Computed values

When a (100) film of IrB (about 8 Å thick, with Co for the outermost Ir) is calculated with HSE03, the theoretical band gap is 0.00 eV.
When the (311) surface plane of TaW (Fd3̄m, #227) (7.7 Å thick) is calculated with DFT (PBEsol), the theoretical band gap is 0.00 eV.
We ran HSE12 on Sc₂Pd₃Au₄ (C2/m, #12) and found that its theoretical band gap is 0.00 eV.
We ran HSE06 hybrid DFT on Mn₂As₂Se₅S₃ (P1, #1) and found that its theoretical band gap is 0.00 eV.
When a freestanding sheet of Sn₂ZnO₃ (Pmmn, #59) (1-layer) is calculated with HISS, the theoretical band gap is 3.87 eV.
We ran HISS+SOC on PtPdTe₃S (P3m1, #156) and found that its theoretical band gap is 0.00 eV.
We ran r2SCAN meta-GGA on wolframite-type ScNbO₄ and found that its theoretical band gap is 4.00 eV. Experimentally, it has a band gap of 4.8 eV (monoclinic wolframite-type, powder, UV-vis diffuse reflectance).
We ran r2SCAN meta-GGA on the (100) surface plane of Ti₄Co (I4/m, #87) (14.0 Å thick) and found that its theoretical band gap is 0.00 eV.